Simulation summary

CdMn₂Ni₄Si (No. 166) | SevenNet-l3i5 (machine-learned potential) | mean atomic volume 12.6 Å³ per atom
Cu₅Pt (No. 47) | PBE | enthalpy of formation -0.06 eV per atom
elemental tin (Sn) (No. 139) | PET-OMAD-S (machine-learned potential) | shear modulus (VRH average) 13.35 GPa | aggregate Young's modulus Y (VRH) 35.79 GPa | elastic stiffness coefficient c11 51.76 GPa | elastic stiffness coefficient c12 30.17 GPa | elastic stiffness coefficient c13 26.79 GPa | elastic stiffness coefficient c33 65.45 GPa; vs experimental value: Sn (I41/amd): Young's modulus 50 GPa (293 K, annealed); Sn (tetragonal, I41/amd): shear modulus 20.4 GPa (polycrystal)
MoW₂ (No. 69), -3% uniaxial strain along [100] | PBEsol | calculated VBM–CBM gap 0.00 eV
brookite titanium(IV) oxide (No. 61), -1.5% biaxial strain in the (100) plane | SevenNet-0 (machine-learned potential) (remark: without LO-TO splitting) | ω_max(Γ) 810 cm-1; vs experimental value: unstrained TiO2 (P42/mnm): highest zone-centre phonon 828 cm⁻¹ (300 K, polarised Raman)
B3 zirconium(IV) carbide | HSE06 | calculated VBM–CBM gap 1.14 eV
ordered SnS₁.₅Se₀.₅ (No. 44), +2.4% uniaxial strain along [100] | r²SCAN (remark: doubtful) | m_h* (harmonic average over directions) 1.014 m_0
GeN₄Si₂ (No. 6), +3.38% shear strain between [001] and [010] | HSE06@PBE | calculated minimum direct band gap 5.284 eV
Co₃Te₄ (No. 227) | SevenNet-l3i5 (machine-learned potential) | mean atomic volume 21.3 Å³ per atom
AsGa₄N₂P (No. 6), +0.8% biaxial strain in the (010) plane | PBEsol | mean atomic volume 16.2 Å³ per atom
PdTeSe (P21/c), -0.8% uniaxial strain along [001] | PBE | DOS within ~0.4 eV of E_F 0.550 states/eV per atom | strain energy 0.243 meV atom⁻¹ | axial stress under uniaxial loading (tensile positive) -0.342 GPa
rhombohedral GeSe (R3m) | LDA | mean atomic volume 21.4 Å³ per atom; vs experimental value: GeSe (Pnma): volume 22.57 Å³/atom (diffraction)
CRuZr (No. 189) | BLYP (remark: doubtful: it includes the strain energy of another functional's geometry) | enthalpy of formation -0.27 eV per atom
ordered Sn₀.₅Ge₀.₅ (No. 186) | PBE | lowest zone-centre optic mode frequency (negative when imaginary) 38.02 cm-1
AgNi₂Sn (No. 225) | PBE (remark: without LO-TO splitting) | ω_max(Γ) 193 cm-1
Li2Ta2P3Cl3 (Amm2) | LDA | DOS within ~0.2 eV of E_F 0.374 states/eV per atom